Computed values

CdZnGe2SbP3 [P1], at 8 GPa by SevenNet-l3i5 (machine-learned potential) → volume 21.4 Å³ per atom
MgAs2O6 [P-31m], -0.8% uniaxial strain along [11-20] by DFT (r2SCAN) → volume 9.9 Å³ per atom
rhombohedral TaS [R3̄m] by PET-MAD-S 1.6 (machine-learned potential) → volume 15.7 Å³ per atom
rhombohedral GaAl₄As₅ [R3m] by GAM → volume 24.1 Å³ per atom
orthorhombic Zn₂PtO₄ [Cmmm] by rMS-RPBEl → volume 11.8 Å³ per atom
tetragonal TaW₂N₃ [P4/mmm] by DFT (r2SCAN) → volume 11.8 Å³ per atom
trigonal InLaPt₂Al₂ [P3̄m1] by DFT (LDA) → volume 19.3 Å³ per atom
cubic CoGe₂ [Fm3̄m] by optB88-vdW → volume 15.2 Å³ per atom
tetragonal Mg₃BN₃ [P4/mmm], +1% (001) biaxial strain by DFT (LDA) → volume 10.5 Å³ per atom [measured: unstrained Mg3BN3 (P63/mmc): volume 12.46 Å³/atom (diffraction)]
InGa2PSb2 [P3m1], at 6 GPa by r²SCAN+SOC → volume 25.5 Å³ per atom
tetragonal Ta₃Mg [P4/mmm] by DFT (LDA) → volume 17.6 Å³ per atom
monoclinic Ca₂ZnHgAs₂ [Cm] by hybrid DFT (HSE06) → volume 24.5 Å³ per atom
monoclinic Li₂TlRhO₄ [P2/m] by hybrid DFT (HSE06) → volume 10.6 Å³ per atom
tetragonal Cu₂GaZn₃ [P4̄m2] by MACE-MPA-0 (machine-learned potential) → volume 16.4 Å³ per atom
tetragonal CaPd₃B [P4mm] by AM05 → volume 15.2 Å³ per atom
monoclinic Ca₂Tl₃Al [Cm] by DFT (r2SCAN) → volume 27.1 Å³ per atom
hexagonal Ca₃NAs [P6₃/mmc] by r²SCAN+D4+SOC → volume 21.8 Å³ per atom [measured: Ca3NAs (Pnma): volume 21.45 Å³/atom (diffraction)]
ScPd5P [P4/mmm] by DFT (r2SCAN) → volume 15.4 Å³ per atom
orthorhombic SnMg₃SeTe₃ [Pmm2] by AM05 → volume 34.6 Å³ per atom
tetragonal Cs₂ZnSiTe₄ [I4̄2m] by DFT (r2SCAN) → volume 37.5 Å³ per atom
orthorhombic TiV₃C₄ [Pmm2] by DFT (r2SCAN) → volume 11.7 Å³ per atom
La3AlS [Pm-3m] by DFT (r2SCAN) → volume 33.0 Å³ per atom
RbNaZn2P2 [P4mm] by r²SCAN+D3(BJ) → volume 22.0 Å³ per atom
Mg4N2ClI [R-3m] by DFT (r2SCAN) → volume 15.7 Å³ per atom
trigonal ScY₂LuO₆ [P3m1] by MACE-MPA-0 (machine-learned potential) → volume 13.0 Å³ per atom
monoclinic TaW₂CN₂ [C2], pressure: 5 GPa by DFT (r2SCAN) → volume 10.3 Å³ per atom
trigonal AuPAs [P3m1] by DFT (PBEsol) → volume 17.4 Å³ per atom
TeO3 [R-3c] by TM → volume 11.4 Å³ per atom [measured: volume 11.35 Å³/atom (diffraction)]
rhombohedral CuTlO₂ [R3̄m] by DFT (PBEsol) → volume 15.3 Å³ per atom
rhombohedral MnMo₄ [R3̄m] by DFT (LDA) (remark: not the ground state; doubtful) → volume 14.2 Å³ per atom
tetragonal Ga₄AlP₄As [I4̄m2] by hybrid DFT (HSE06) → volume 20.9 Å³ per atom
monoclinic Pd₂GaAl₂ [C2/m] by DFT (PBEsol) → volume 15.8 Å³ per atom